Simulation summary

When tetragonal Ba₃SnHf₂O₉ in #123 is calculated with MACE-MPA-0 (machine-learned potential), the compression modulus is 149 GPa.
We ran r2SCAN on Sr2CrTiO6 in Fm-3m and found that its V/N is 12 Å^3/atom.
When cubic PbRuO₃ in #221 is calculated with rSCAN, the magnetic moment per atom is 0.4 μ_B/atom.
When wurtzite SiGe in P63mc (-2.4% uniaxial strain along [11-20]) is calculated with WC (remark: doubtful: the gap is so narrow that the bands may be crossed or inverted), the calculated minimum vertical band gap is 0.379 eV.
We ran r2SCAN on orthorhombic ordered Ge₀.₅Si₀.₅O₂ in #20 and found that its formation energy per atom is -2.4 eV/atom.
We ran LDA on AlAg in R-3m (on the lattice of AlCu) and found that its lowest optical phonon frequency at Γ (imaginary shown as negative) is 205.6 cm^-1.
When MnNiSeTe in P3m1 (on the lattice of MnZnSeTe) is calculated with PBE (remark: doubtful), the density of states N(E) averaged over approximately EF ± 0.2 eV is 0.375 states/eV per atom, the average electron speed at the Fermi level is 2.969 10⁵ m/s, the spin polarization near EF is 61.34 % and the highest spin moment of any atom is 3.940 Bohr magnetons.
When AlBN2 in P3m1 (+4.5% biaxial strain in the (0001) plane, other dimensions held) is calculated with PBEsol, the lowest optical phonon frequency at Γ (imaginary shown as negative) is 290.5 cm^-1 and the average high-frequency dielectric constant is 5.063.
We ran PBEsol on rhombohedral ordered In₀.₅Al₀.₅Sb in #160 (biaxially strained by +1.5% in the (0001) plane) (remark: without LO-TO splitting) and found that its maximum zone-center phonon frequency (no LO-TO splitting) is 304 cm^-1.
When orthorhombic SnGeSi₄ in #44 (biaxially strained by +1% in the (001) plane) is calculated with PET-MAD-S 1.6 (machine-learned potential), the V/N is 23 Å^3/atom.
We ran PBEsol on orthorhombic HfSnSi₂O₈ in #47 and found that its polycrystalline transverse sound velocity is 4.203 km/s and its Debye temperature ΘD from the average sound velocity is 642.8 K.
We ran HSE06+D3(BJ) on In2GaAl2P5 in R3m and found that its calculated Eg is 1.9 eV.
Experiment gives GaSb (F-43m) a highest zone-centre phonon of 226 cm⁻¹ (by Raman scattering, on a bulk sample). When wurtzite gallium(III) antimonide (biaxially strained by -3% in the (101̄0) plane) is calculated with PBEsol (remark: without LO-TO splitting), the maximum zone-center phonon frequency (no LO-TO splitting) is 235 cm^-1.
In experiments on unstrained Li (ccp, Fm-3m), the density is 0.5445 g/cm³ (78 K). In experiments on unstrained Li (fcc, Fm-3m), a = 4.4 Å. We ran PBEsol on face-centered cubic metallic lithium (biaxially strained by +2% in the (111) plane) and found that its a-axis lattice constant is 4.368 Å, its density is 0.553 g cm⁻³, its ⟨dNN⟩ is 3.060 Å, its minimum first-shell coordination distance d_min of Li is 3.060 Å, its distance from Li to its farthest first-shell neighbor is 3.117 Å and its out-of-plane strain normal to (111) is -0.828 %.
We ran r2SCAN on trigonal ordered ZnS₀.₅Se₀.₅ in #156 and found that its V/N is 21 Å^3/atom.
We ran SevenNet-0 (machine-learned potential) on Cu2InAlO4 in C2/m (-0.5% biaxial strain in the (001) plane) and found that its V/N is 12 Å^3/atom.